DFT results

monoclinic Cd2ZnSSe2 (Cm)
functional: DFT-HSE06
computed widest gap near the Fermi level: 1.819 eV
computed gap between filled and empty levels: 1.819 eV

orthorhombic MnP (Pnma)
functional: DFT-PBE
density of states within about 0.2 eV of the Fermi level: 0.525 states/eV per atom
spin polarisation near the Fermi level: -49.27 %
largest spin moment on one atom: 1.491 μB
observed: ordered moment = 1.29 μB (for Mn)

monoclinic Ta3Co8Al (C2/m)
functional: MACE-MPA-0 (machine-learned potential)
formation energy: -0.3 eV per atom

(11-20)-oriented hexagonal CoSe surface (P63/mmc), 8.9 Å thick
functional: DFT-PBE
remark: doubtful: it includes the strain energy of another functional's geometry
surface energy: 0.4 J/m²

(110)-oriented tetragonal LiAgCl2 surface (P4/mmm), 8.0 Å thick
functional: DFT-PBEsol
computed smallest direct gap: 3.080 eV

hexagonal Ca3Ag3As2P (P-62m)
functional: MS2
remark: doubtful: it includes the strain energy of another functional's geometry
formation energy: -0.8 eV per atom

orthorhombic ordered Ga0.2Al0.8As (Imm2), neutral Ga interstitial, 30-site supercell
functional: DFT-PBEsol
computed widest gap near the Fermi level: 1.007 eV
computed gap between filled and empty levels: 0.000 eV

orthorhombic Mg3FeF8 (Cmmm), neutral F vacancy (site 3 of 3), 24-site supercell
functional: DFT-HSE06
remark: doubtful
computed widest gap near the Fermi level: 1.661 eV

HfZrN2 (C2/m), (010) surface, 8.0 Å film
functional: PET-OMAD-S (machine-learned potential)
surface energy: 2.8 J/m²

cubic ordered Al0.75In0.25As (P-43m)
functional: DFT-r2SCAN
volume: 24 Å³ per atom

orthorhombic Cs2PtH3F3 (Fmm2)
functional: DFT-HSE06
computed smallest direct gap: 4.239 eV

monoclinic In5AlN2Sb4 (Pm), neutral N vacancy (site 1 of 2), 24-site supercell
functional: DFT (LDA)
density of states within about 0.4 eV of the Fermi level: 0.265 states/eV per atom

WVS2Te2 (P3m1), Bi substituting for Te (next to 3 V), 1 in 8
functional: DFT (LDA)
density of states within about 0.4 eV of the Fermi level: 0.449 states/eV per atom
spin polarisation near the Fermi level: -11.51 %
net spin moment of the cell: 3.188 μB
largest spin moment on one atom: 0.755 μB

GeS2, neutral Ge-on-S antisite in a sheet, 36-site supercell
functional: PBE+D3(BJ)
remark: doubtful
electron affinity: 4.4 eV

orthorhombic Ta2NbC3 (Immm)
functional: DFT-PBE
lattice constant a: 3.164 Å
lattice constant b: 4.479 Å
lattice constant c: 9.502 Å
density: 12.11 g/cm³
mean distance to the nearest neighbour: 2.232 Å
shortest distance between two atoms: 2.229 Å

(11-20)-oriented trigonal InAl2P2As surface (P3m1), 6.0 Å thick
functional: HSE06@PBE
ionization energy: 5.9 eV